α-quartz BeF2 in #152 by r2SCAN0, of the electrons alone, at long wavelengths => linear birefringence 0.003, refractive index n 1.321 [measured: BeF2 (amorphous): refractive index = 1.275 (at 589 nm)]
rhombohedral BiScTe3 in #160 by Boltzmann equation in r2SCAN+rVV10 => proportion of κ_L due to wave-like phonon tunnelling at 300 K (Boltzmann equation, r2SCAN) 2.15 %, anisotropy factor κ_lat(max)/κ_lat(min) at T = 300 K from the BTE with the r2SCAN meta-GGA 3.11, κ_lat along the lowest-conductivity axis (T = 300 K, BTE, r²SCAN) 0.97 W/m·K, mean relative phonon linewidth at 300 K (BTE, r2SCAN) 1.80 %, average lattice thermal conductivity at 300 K from the Boltzmann transport equation with r2SCAN 2.34 W/m·K
orthorhombic ZnInON in #26 by r2SCAN => shear elastic modulus 45 GPa, Young's modulus E 122 GPa
Zn2Sc2O5 in R3m by HSE06 => theoretical E_g^dir 4.25 eV, mass per unit volume 4.54 g/cm^3, energy above the convex hull of competing phases 100 meV atom⁻¹
1:2 ordered perovskite Ba3MgTa2O9 by r2SCAN => r2SCAN-calculated ε_inf 4.26
gahnite (ZnAl2O4) by DD-RSH-CAM with spin-orbit coupling => theoretical electronic band gap 7.92 eV
hexagonal Cu6ZnGe in #187 by r2SCAN => electrical resistivity of a square nanowire 8 nm wide at 300 K (r2SCAN, with any SOC correction) 12.3 uOhm cm, Drude relaxation time at 300 K (r2SCAN, with any spin-orbit correction) 14.0 fs, Ziman resistivity ρ_e-ph at T = 77 K (r²SCAN plus SOC correction, if any) 1.16 uOhm cm, unscreened plasma frequency (r2SCAN, spin-orbit corrected where applicable) 7.04 eV, temperature coefficient of the phonon-limited resistivity at 300 K (r2SCAN, with any spin-orbit correction) 0.357 % per K, ratio of the resistivity along the least conductive direction to that along the most conductive 1.56
TmVO4 in I41/amd by HSE06 (remark: 4f levels left out) => theoretical E_g^dir 4.47 eV, bandgap calculated with spin–orbit coupling (SOC) 4.47 eV [measured: band gap = 3.7 eV (optical measurement)]
cubic FeCo7 in #225 by r2SCAN => largest site-resolved magnetic moment 2.93 μB, μ_0M 2.06 T, absolute DOS spin polarization at E_F 59 %, energy by which FM order is favored over the best competing order 162 meV per magnetic atom
hexagonal YMgTl in #194 by r2SCAN => average volume per atom 25.2 Å^3/atom [measured: YMgTl (P-62m): volume = 24.92 Å³/atom (diffraction)]
orthorhombic Ba2ZnSb2 in #72, temperature: 600, bands: hse06 by Boltzmann transport at a constant relaxation time (r2SCAN's bands fitted to HSE06's, with spin-orbit coupling) => S (undoped, T = 600 K) 128 μV K⁻¹
tetragonal ScPt7Ge2 in #139 by r2SCAN => net magnetic moment μ 0.00 Bohr magnetons per atom